Simulation summary

SevenNet-0+D3(BJ) (machine-learned potential) gives AgCaI2Br in C2 an E_f of -1.38 eV/atom. evGW0@r2SCAN gives strontium orthoplumbate in Pbam a calculated E_g of 2.78 eV. Experiment gives Sr2PbO4 (Pbam) an optical gap of 1.75 eV (roughly, at room temperature, by diffuse reflectance, on a powder). GGA-PBEsol gives β-cristobalite-type germanium(IV) oxide in I-42d (+1% equibiaxial strain in (001)) a cell volume per atom of 16.3 Å³ per atom. In experiments on unstrained GeO2 (P42/mnm), the volume is 9.26 Å³/atom (diffraction). HSE predicts that ordered WIn0.5Ga0.5O4 in Imm2 (under 4.5 GPa pressure) has a D(E) averaged from about 0.4 eV below to about 0.4 eV above E_F of 0.295 states/eV per atom. BEEF-vdW gives HfSe2IBr in C2 a cell volume per atom of 33.0 Å³ per atom. GGA-PBEsol gives chalcopyrite CGSe in I-42d an E_f of -0.46 eV/atom. When it is measured, the formation enthalpy is -316.6 kJ/mol. GGA-PBEsol gives InNi2CoSb in P3m1 a lowest zone-center optical phonon frequency (negative if imaginary) of 80.25 cm⁻¹, a phonon-limited basal-plane resistivity at room temperature of 12.14 μΩ cm, an e-ph resistivity at room temperature (I ∥ c) of 47.33 μΩ cm, an electron-phonon coupling constant λ of 0.289 and a mean free path l_e of conduction electrons at room temperature of 6.438 nm. r2SCAN+SOC gives ZnPd3 in Pmmm (lattice fixed to that of Rh3Zn) a mean Fermi velocity ⟨v_F⟩ of 3.909 10⁵ m/s. OFR2 gives CdPt2Sr2 in Immm (remark: doubtful: it includes the strain energy of another functional's geometry) an E_f of -0.74 eV/atom. SevenNet-l3i5 (machine-learned potential) predicts that NaIBr2 in R-3m has an E_f of -0.94 eV/atom. optB88-vdW+SOC gives L12 Pt3Cr in Pm-3m a D(E) averaged from about 0.2 eV below to about 0.2 eV above E_F of 1.216 states/eV per atom, a maximum local spin moment of 2.688 μ_B and a highest atom-resolved orbital moment m_L in absolute value of 0.148 μ_B. Experiment gives it an ordered moment of 2.22 μB (for Cr, 300 K, ordered alloy). GGA-PBEsol gives Na3Ag2AuF6 in C2/m (+1.6% biaxial strain in the (001) plane, other dimensions held) a lowest zone-center optical phonon frequency (negative if imaginary) of 17.94 cm⁻¹, a one-third of the trace of the high-frequency dielectric tensor of 3.393 and a directionally averaged long-wavelength refractive index of 1.842. GGA-PBEsol gives KNaPb2Br6 in R3 a Θ_D (elastic) of 111.7 K. r²SCAN gives Li2SOH2 in Pmn2_1 a reciprocal of the direction-averaged inverse hole effective mass of 0.923 m0 and a mixing energy relative to LiOH and LiSH in the Ama2 structure of 28.75 meV per atom. HSE gives Fe2PbS4 in I4/m a ρ_calc of 4.444 g/cm³, an average nearest-neighbor distance ⟨d_NN⟩ of 2.360 Å, an a of 7.631 Å and an average Pb-site bond length (12 nearest neighbors) of 3.642 Å. PBE0 predicts that AlLaLi2O4 in I-42m (+2.4% equibiaxial strain in (110)) has a calculated minimum direct band gap of 7.295 eV. HSE gives Sc2SbTe in R-3m (lattice fixed to that of Sc2SbSe) a D(E) averaged from about 0.2 eV below to about 0.2 eV above E_F of 0.365 states/eV per atom and a mean Fermi velocity ⟨v_F⟩ of 6.729 10⁵ m/s. GGA-PBEsol predicts that Ga3NAs2 in P3m1 (+2.4% biaxial strain in the (10-10) plane) has a D(E) averaged from about 0.2 eV below to about 0.2 eV above E_F of 0.107 states/eV per atom, an E_strain of 10.04 meV per atom and a mean in-plane stress (negative in compression) of 3.555 GPa. WC predicts that BaHSI in P6_3mc has a Hill-averaged shear modulus G_H of 5.63 GPa, an aggregate Young's modulus Y (VRH) of 15.40 GPa, a C11 of 28.04 GPa, a C12 of 21.29 GPa and a C13 of 12.24 GPa. PBEsol+D3(BJ) gives Sr2IrH5 in I4mm (+2.4% uniaxial strain along [001]) an E_strain of 2.001 meV per atom and a stress along the uniaxial loading direction (positive for tension) of 2.083 GPa. r²SCAN predicts that Cu2PbSrO2S2 in P3m1 has a D(E) averaged from about 0.2 eV below to about 0.2 eV above E_F of 0.739 states/eV per atom. HSE06+D3 predicts that Se in Cmme has a calculated minimum direct band gap of 1.390 eV. As measured, Se (P3221) has a smallest direct gap of 1.95 eV (at an unstated temperature). PET-OMAD-S (machine-learned potential) predicts that Pd3PtS4 in Fmmm has a cell volume per atom of 18.3 Å³ per atom. PET-OMat-S (machine-learned potential) gives Hf2ZrAl3 in Cmmm an E_f of -0.38 eV/atom. r²SCAN predicts that LiAuK2S2 in C2/m has an E_f of -1.08 eV/atom. HSE predicts that Y6Pt3Al2Ga in C2 has an E_f of -0.99 eV/atom. vdW-DF gives Cd2RuTi3 in P4/mmm a net magnetization of 0.11 μ_B/atom. evGW0@PBEsol predicts that ordered Zr0.5Ti0.5O2 in C2 (-1.5% equibiaxial strain in (001)) has a calculated E_g of 4.86 eV. In the lab, unstrained Zr0.5Ti0.5O2 (alloy, Pbcn) shows a band gap of 3.65 eV (diffuse reflectance at room temperature). HSE predicts that AgGeP in R3m has a calculated minimum direct band gap of 1.911 eV. r²SCAN predicts that Bi6In3CaSr2 in C2/m (applied [001]–[010] shear of +3%) has a D(E) averaged from about 0.4 eV below to about 0.4 eV above E_F of 0.428 states/eV per atom, an E_strain of 0.992 meV per atom and a τ_shear of 0.353 GPa. WC predicts that InAl2PBi2 in P3m1 has a D(E) averaged from about 0.2 eV below to about 0.2 eV above E_F of 0.124 states/eV per atom. GGA-PBEsol gives ceria (ceric oxide) (+1.5% equibiaxial strain in (111)) (remark: without LO-TO splitting) a top zone-centre optical mode of 427 cm⁻¹. Experiment gives unstrained CeO2 (cubic fluorite, Fm-3m) a highest zone-centre phonon of 464 cm⁻¹ (ceramic, 300 K, Raman scattering).